r²SCAN0 run on orthorhombic perovskite MnNaF₃ finished: C33 = 102 GPa, C44 = 22.9 GPa, C66 = 29.5 GPa
revTPSS run on Zr₅Ge₃ (P6₃/mcm, hexagonal) finished: lattice constant a = 8.031 Å, unit-cell parameter c = 5.570 Å; vs measured: a = 7.99, c = 5.59 Å (D8_8)
B3LYP run on rock salt EuTe finished: C33 = 74.6 GPa, C44 = 16.8 GPa, C66 = 16.8 GPa; vs measured: C44 16.3 GPa (77.6 K)
RPBE run on RbSb (P2₁2₁2₁, orthorhombic) finished: lattice constant a = 7.522 Å, unit-cell edge length b = 7.724 Å, unit-cell parameter c = 13.362 Å; vs measured: a = 7.197, b = 7.315, c = 12.815 Å (diffraction, on the paper's own axes)
DFT (PBEsol) run on hcp Gd (P6₃/mmc, hexagonal) (remark: in its own antiferromagnetic order) finished: net magnetic moment μ = 0.00 Bohr magnetons per atom; vs measured: saturation moment per atom 7.63 μB (hcp)
SCAN run on chalcopyrite CuGaSe2 (I-42d) finished: formation enthalpy = -0.51 eV/atom; vs measured: formation enthalpy -316.6 kJ/mol, or -0.8203 eV/atom
DFT (PBE) run on BaTm2ZnO5 (Pnma) finished: formation enthalpy = -2.90 eV/atom
PBEsol+U run on inverse spinel Ga₂CoO₄ (Imma, orthorhombic), DFT+U geometry obtained with the r2SCAN functional (remark: on the structure from r²SCAN+U, of the electrons alone, at long wavelengths) finished: refractive index = 2.16, refractive index anisotropy (Δn) = 0.0299; vs measured: Ga2CoO4 (spinel, Fd-3m): refractive index 2.212 (single crystal, at 300 nm, ellipsometry)
optB86b-vdW run on CoLaGe₃ (I4mm, tetragonal) finished: formation enthalpy = -0.65 eV/atom
HSE06+D3 run on skutterudite IrAs₃ finished: computed minimum direct band gap = 1.02 eV
DFT (PBE) run on CoF2 (P42/mnm) (remark: in its own antiferromagnetic order) finished: net magnetic moment μ = 0.00 Bohr magnetons per atom
r2SCAN meta-GGA run on thio-LISICON Li₄GeS₄ finished: formation enthalpy = -1.21 eV/atom
HSE06 hybrid DFT run on aragonite CaCO₃, single point on the r2SCAN geometry (remark: on the structure from r²SCAN) finished: high-frequency dielectric constant = 2.67; vs measured: CaCO3 (R-3c): electronic permittivity 2.17 (along c, infrared reflectance)
LAK run on CsGeB₃O₇ (Pna2₁, orthorhombic), single point on the r2SCAN geometry finished: computed VBM–CBM gap = 5.44 eV; vs measured: band gap 5.76 eV
PBE+D3 run on InTe (Fm-3m) finished: average volume per atom = 29.6 A^3/atom; vs measured: volume 29.22 Å³/atom (diffraction)
PBE+D3 run on cubic perovskite CoKF₃ finished: spin moment of cobalt = 2.48 μ_B; vs measured: ordered moment 3.3 μB (perovskite, for Co)
r²SCANh run on half-Heusler CdLiP finished: computed VBM–CBM gap = 1.58 eV; vs measured: band gap 1.3 eV (half-Heusler)
r²SCAN+D3 run on Ga₅Gd₃O₁₂ (Ia3̄d, cubic) finished: isotropic modulus of rigidity = 87.5 GPa, Young's modulus (isotropic average) = 226 GPa, ν_iso = 0.288, C11 = 290 GPa, C12 = 121 GPa, C13 = 121 GPa; vs measured: shear modulus 88.3 GPa (garnet, 298 K, Hill average of single-crystal stiffnesses), Young's modulus 225 GPa (single crystal, undoped), Poisson's ratio 0.28 (garnet, single crystal, average from measured elastic constants, Brillouin scattering), C11 285.9 GPa (garnet, single crystal, 293 K, sample labelled [110]), C12 116 GPa (garnet)
vdW-DF2 run on Cu₂CaBa₂Tl₂O₈ (I4/mmm, tetragonal) finished: spin moment of copper = 0.00 μ_B
r²SCAN0 run on FeSi₂ (Cmce, orthorhombic) finished: lattice constant a = 9.853 Å, unit-cell edge length b = 7.705 Å, unit-cell parameter c = 7.783 Å; vs measured: a = 9.877, b = 7.8, c = 7.832 Å (300 K, neutron powder diffraction, on the paper's own axes)
PET-OMat, Reuss's bound at 300 K, on a structure that the potential relaxed and DFT didn't run on Al₅Y₃O₁₂ garnet finished: bulk modulus B = 161 GPa; vs measured: bulk modulus 180 GPa
vdW-DF3-opt2 run on Ba2ZnWO6 (Fm-3m) finished: average volume per atom = 13.4 A^3/atom; vs measured: volume 13.37 Å³/atom (diffraction)
DFT (PBEsol) run on weissbergite (TlSbS2) (P-1) finished: lattice constant a = 6.056 Å, unit-cell edge length b = 6.279 Å, unit-cell parameter c = 11.676 Å, α = 102.53 degrees, β = 96.65 degrees, unit-cell parameter γ = 104.88 degrees; vs measured: a = 6.123, b = 6.293, c = 11.838 Å (on the paper's own axes)
revPBE+D3 run on orthorhombic perovskite OsNaO₃ finished: lattice constant a = 5.390 Å, unit-cell edge length b = 7.586 Å, unit-cell parameter c = 5.335 Å; vs measured: a = 5.384, b = 7.58, c = 5.328 Å (synchrotron powder XRD, on the paper's own axes)